First-principles data

## Ni4AgCuSn2 (P4/mmm), -3% biaxial strain in the (100) plane
GGA-PBE results
atomic volume: 13.7 Å³ per atom

## Mg3WS6 (Fm-3m)
GGA-PBEsol results
atomic volume: 21.0 Å³ per atom

## La3AgSiS7 (P63)
r²SCAN results
atomic volume: 23.1 Å³ per atom
experiment: volume = 22.67 Å³/atom (293 K, diffraction)

## cubic double perovskite Ba2YNbO6, +1.5% biaxial strain in the (001) plane
PET-MAD-S 1.6 (machine-learned potential) results
atomic volume: 15.5 Å³ per atom
experiment: unstrained Ba2YNbO6 (Fm-3m): volume = 14.99 Å³/atom (diffraction)

## LuOs2Si2 (I4/mmm), +3% biaxial strain in the (100) plane
PET-OMat-S (machine-learned potential) results
atomic volume: 17.1 Å³ per atom

## ZrTa5C6 (P-3m1)
PET-OMAD-S (machine-learned potential) results
atomic volume: 11.2 Å³ per atom

## Sc2Sb2S3Se3 (R3m), at 1 GPa
PBE+D3(BJ) results
atomic volume: 22.9 Å³ per atom

## CsCl-type CaPd (Pm-3m)
GGA-PBE results
atomic volume: 22.1 Å³ per atom

## CuPbAlAs2 (Pmmm)
GGA-PBE results
atomic volume: 26.6 Å³ per atom

## BaCrSb2 (I4/mmm), -0.8% uniaxial strain along [001]
GGA-PBEsol results
atomic volume: 28.7 Å³ per atom

## Zn2SnSiO6 (P21/c)
r²SCAN results
atomic volume: 9.6 Å³ per atom

## MgZnHf2O6 (R3), +0.5% biaxial strain in the (11-20) plane
PET-OMat-S+D3(BJ) (machine-learned potential) results
atomic volume: 11.6 Å³ per atom

## Dy2Fe2PtSi5 (Ibam)
GGA-PBE results
atomic volume: 15.6 Å³ per atom

## Ga3AlP4 (Amm2), -1% biaxial strain in the (001) plane
GGA-PBE results
atomic volume: 20.6 Å³ per atom

## Lu2O2Se (P-3m1)
rSCAN results
atomic volume: 16.2 Å³ per atom

## TlGaSeTe (R3m)
RPBE+D3 results
atomic volume: 31.1 Å³ per atom

## ThNi2Ge2 (I4/mmm)
r²SCAN results
atomic volume: 16.8 Å³ per atom

## AuSn (Pm-3m)
r²SCAN results
atomic volume: 21.7 Å³ per atom
experiment: AuSn (P63/mmc): volume = 22.35 Å³/atom (diffraction)

## SnGe3Se3Te (Pm)
LDA results
atomic volume: 24.0 Å³ per atom

## Cr2AgTe4 (Fd-3m), +1% biaxial strain in the (001) plane
PET-OMat-S (machine-learned potential) results
atomic volume: 27.4 Å³ per atom
experiment: unstrained Cr2AgTe4 (Fd-3m): volume = 26.25 Å³/atom (diffraction)

## TiNiGeSi (Pm)
MACE-MPA-0 (machine-learned potential) results
atomic volume: 14.3 Å³ per atom

## HfTiN2 (Pmmn), -2% biaxial strain in the (001) plane
PET-MAD-S 1.6 (machine-learned potential) results
atomic volume: 10.4 Å³ per atom

## CuS (P42/mmc)
LDA results
atomic volume: 17.1 Å³ per atom
experiment: CuS (P63/mmc): volume = 16.96 Å³/atom (295 K, diffraction)

## TiWSi4 (Amm2), -2.4% biaxial strain in the (001) plane
TPSS results
atomic volume: 13.5 Å³ per atom